Computed values

PET-OMat-S (machine-learned potential) run on AsCu₃S₄ (P-43m, cubic), uniaxial [110] strain of +1% finished: cell volume per atom = 19 Å³ per atom [observed: unstrained AsCu3S4 (Pmn21): volume 18.27 Å³/atom (diffraction)]
PET-MAD-S 1.6 (machine-learned potential) run on RhTi₂ (I4/mmm, tetragonal) finished: cell volume per atom = 15 Å³ per atom
PBEsol run on AuRbS (Cmcm, orthorhombic) finished: cell volume per atom = 29 Å³ per atom [observed: volume 29.63 Å³/atom (diffraction)]
HSE06 run on Cd₅MgS₂Te₄ (P3m1, trigonal), 6 GPa finished: cell volume per atom = 28 Å³ per atom
HSE06 run on Al2In2PAsSb2 (Cm) finished: cell volume per atom = 28 Å³ per atom
HSE06 run on GeMg₄Se₅ (I4/m, tetragonal) finished: cell volume per atom = 21 Å³ per atom
optPBE-vdW run on AlAsHRb (P3m1, trigonal) finished: cell volume per atom = 24 Å³ per atom
r2SCAN+rVV10 run on InMgNiRh (Pmmm, orthorhombic) finished: cell volume per atom = 15 Å³ per atom